Computed values

At the HSE06 level, Sr2RuInO6 [Fm-3m, #225] (on the lattice of Sr2RuAlO6) shows a net magnetic moment of 0.30 μB per atom.
At the SOGGA level, LiBa2TiO6 [Fm-3m] (on the lattice of LiBa2RuO6) (remark: doubtful: a missing or small moment may come from starting with too little spin, or none) shows a net magnetic moment of 0.00 μB per atom.
According to PBEsol, TaCrIr10 [C2/m, #12] has a net magnetic moment of 0.06 μB per atom.
According to LDA, Ag2CdVTe4 [I-42m, #121] (-1.5% uniaxial strain along [001]) has a net magnetic moment of 0.13 μB per atom.
According to HISS, ScNi5 [Cmmm, #65] has a net magnetic moment of 0.52 μB per atom.
At the PBEsol level, Mn2CoAl [F-43m, #216] (+4.5% shear strain between [110] and [001]) (remark: doubtful) shows a net magnetic moment of 0.50 μB per atom. Experimentally, unstrained Mn2CoAl (inverse Heusler, F-43m) has a saturation moment per atom of 0.5 μB.
According to r2SCAN+rVV10, Mn3Ga2Al [Cmmm] (+1.5% shear strain between [010] and [001]) has a net magnetic moment of 1.38 μB per atom.
According to PBEsol, TaVTi4Ga2 [I4/mmm] (+2% biaxial strain in the (001) plane, other dimensions held) has a net magnetic moment of 0.20 μB per atom.
At the r2SCAN level, TiMo2CN2 [P3m1, #156] shows a net magnetic moment of 0.09 μB per atom.
According to PBEsol, La2Cr2O3Te2 [I4/mmm, #139] (remark: not the ground state) has a net magnetic moment of 0.68 μB per atom.
At the PBEsol+SOC level, Ba2VS2Se2 [I4/mmm, #139] shows a net magnetic moment of 0.13 μB per atom.
According to LDA+SOC, Fe3Si [Fm-3m, #225] (-2.4% uniaxial strain along [001], other dimensions held) has a net magnetic moment of 1.13 μB per atom. Experimentally, unstrained Fe3Si (D0_3, Fm-3m) has a saturation moment per atom of 1.27 μB (6.5 K, bulk, prepared at 800 C).
According to LDA, MnCoTe [F-43m, #216] (+3% uniaxial strain along [111], other dimensions held) has a net magnetic moment of 1.33 μB per atom.
According to optB88-vdW+U+SOC, Pr2AlNiO6 [R-3, #148] has a net magnetic moment of 0.49 μB per atom.
According to GAM, NiCN2 [R-3m, #166] (-1.5% biaxial strain in the (0001) plane) has a net magnetic moment of 0.00 μB per atom.
At the BLYP level, cubic LaFeO3 [Pm-3m] shows a net magnetic moment of 0.62 μB per atom. Experimentally, LaFeO3 (orthorhombic perovskite, Pnma) has a saturation moment per atom of 0.0088 μB (single crystal, in a saturating field, weak ferromagnetic moment of canted antiferromagnet).
According to r2SCAN+rVV10, TiCo2Pt [P4/mmm] (-1.5% biaxial strain in the (001) plane) (remark: doubtful) has a net magnetic moment of 0.46 μB per atom.
According to OFR2, TiAg2 [Cmcm, #63] (remark: not the ground state) has a net magnetic moment of 0.22 μB per atom.
According to PBEsol, Gd3TiO [P-4m2] (on the lattice of Gd3ZrO) (remark: doubtful) has a net magnetic moment of 0.00 μB per atom.
At the rMS-RPBEl level, TlMnF6 [R-3, #148] (on the lattice of TlCoF6) (remark: doubtful: the result may owe much to the strain of another method's geometry) shows a net magnetic moment of 0.25 μB per atom.
According to OFR2, VSnS2Se2 [P-3m1, #164] (+2% biaxial strain in the (0001) plane) has a net magnetic moment of 0.18 μB per atom.
At the TM level, TiNbO4 [I-4m2, #119] shows a net magnetic moment of 0.11 μB per atom.
At the HSE06 level, NbIrTiAl [F-43m, #216] (remark: not the ground state) shows a net magnetic moment of 0.75 μB per atom.
At the PBEsol level, SmNi2P2 [Fmmm, #69] (+3% biaxial strain in the (001) plane, other dimensions held) shows a net magnetic moment of 0.00 μB per atom.
According to r2SCAN+rVV10, MnAgF6 [R-3, #148] has a net magnetic moment of 0.50 μB per atom.
According to optB86b-vdW, MnCoPtNi [Pmmm] (-1.5% biaxial strain in the (001) plane) has a net magnetic moment of 1.08 μB per atom.
At the r2SCAN level, Cs2KMoCl6 [Fm-3m, #225] shows a net magnetic moment of 0.30 μB per atom.
According to AM05, Fe6TlGe [P4/mmm] has a net magnetic moment of 1.73 μB per atom.
According to LDA, Ni5Sn [Cmmm, #65] has a net magnetic moment of 0.00 μB per atom.
According to r2SCAN, L21 MnCo2Al (+1.2% biaxial strain in the (111) plane) has a net magnetic moment of 1.05 μB per atom. Experimentally, unstrained MnCo2Al (Fm-3m) has a saturation moment per atom of 1.002 μB (polycrystal, 4.2 K, magnetisation at 70 kOe).
According to rev-vdW-DF2, Mo2SSe2Te [P3m1, #156] (on the lattice of Sn2SSe2Te) has a net magnetic moment of 0.34 μB per atom.
According to HSE06, AlCoCuNi [Pmmm, #47] has a net magnetic moment of 0.42 μB per atom.